DFT results

SmCuSb2 [P4/nmm] by r2SCAN meta-GGA => bulk elastic modulus 75 GPa
FeBO₃ [Pnma] by r2SCAN+U => bulk elastic modulus 185 GPa; vs experiment: FeBO3 (R-3c): bulk modulus 188 GPa (synchrotron powder XRD in a diamond anvil cell at room temperature)
V(BF₄)F [C2/c] by HSE06 hybrid DFT => calculated minimum direct band gap 4.44 eV
La₃Ge₄ [Cmcm] by r2SCAN meta-GGA => mean interband ε″ (800–2500 nm) 27
CsNb2PS10 [Pc] by r2SCAN+rVV10 => average atomic basin volume of cesium from Bader analysis 37.8 Å3, average atomic basin volume of niobium from Bader analysis 12.1 Å3, average atomic basin volume of phosphorus from Bader analysis 9.7 Å3, average atomic basin volume of sulfur from Bader analysis 26.9 Å3
Ta₂NiRu₅B₂ [P4/mbm] by r2SCAN meta-GGA => 5d-projected local density of states at the Fermi level per eV per tantalum atom 0.42, 3d-projected local density of states at the Fermi level per eV per nickel atom 0.85, 4d-projected local density of states at the Fermi level per eV per ruthenium atom 0.45, 2p-projected local density of states at the Fermi level per eV per boron atom 0.092
RbIF4 [C2/c] by HSE06 hybrid DFT => calculated minimum direct band gap 4.82 eV, calculated Eg^SOC 4.60 eV, calculated Eg^dir (with SOC) 4.74 eV
Sc₃Ni₂Cu [P4/mmm] by r2SCAN meta-GGA => calculated band gap 0.00 eV
ZrV₅P₃ [P2₁/m] by r2SCAN meta-GGA => atomic volume 13.6 Å³ per atom
BiCu₂O₂(AsO₄) [Pnma] by r2SCAN meta-GGA => atomic volume 12.4 Å³ per atom
Tl₄TeCl₂ [I-42d] by r2SCAN+rVV10 shifted to the HSE06 gap => RI (long-wavelength limit) 2.84, electronic dielectric constant 8.08, real part of the complex refractive index at 589 nm 3.36, zero-frequency electronic birefringence Δn(0) 0.134, birefringence (λ = 589 nm) 0.208, direct absorption onset at α = 1 μm⁻¹ 1.80 eV
SrRuRhP₂ [I-4m2] by r2SCAN meta-GGA => reflectivity at 450 nm 40 %, reflectivity at 550 nm 43 %, reflectivity at 633 nm 46 %, reflectivity at 650 nm 47 %
Rb₃U₃Ge₂O₁₃ [P-62c] by r2SCAN+U shifted to the HSE06 gap => RI (long-wavelength limit) 1.86, electronic dielectric constant 3.47, real part of the complex refractive index at 589 nm 1.90, zero-frequency electronic birefringence Δn(0) 0.054, birefringence (λ = 589 nm) 0.060, Abbe number 33
C₂₈H₂₄N₄O₁₄S₆ [P-1] by r2SCAN+rVV10 => shortest H–O bond length 0.99 Å, shortest C–H bond length 1.08 Å, shortest O–N bond length 1.23 Å, shortest C–O bond length 1.32 Å, nearest-neighbour C–C distance 1.38 Å, shortest O–S bond length 1.54 Å
Sr3Pt2Ga4 [C2/m] by r2SCAN meta-GGA => shortest Pt–Ga bond length 2.50 Å, shortest Sr–Ga bond length 3.26 Å
MgV2O5 [Cmcm] by r2SCAN+U => average atomic basin volume of magnesium from Bader analysis 4.9 Å3, average atomic basin volume of vanadium from Bader analysis 8.0 Å3, average atomic basin volume of oxygen from Bader analysis 15.9 Å3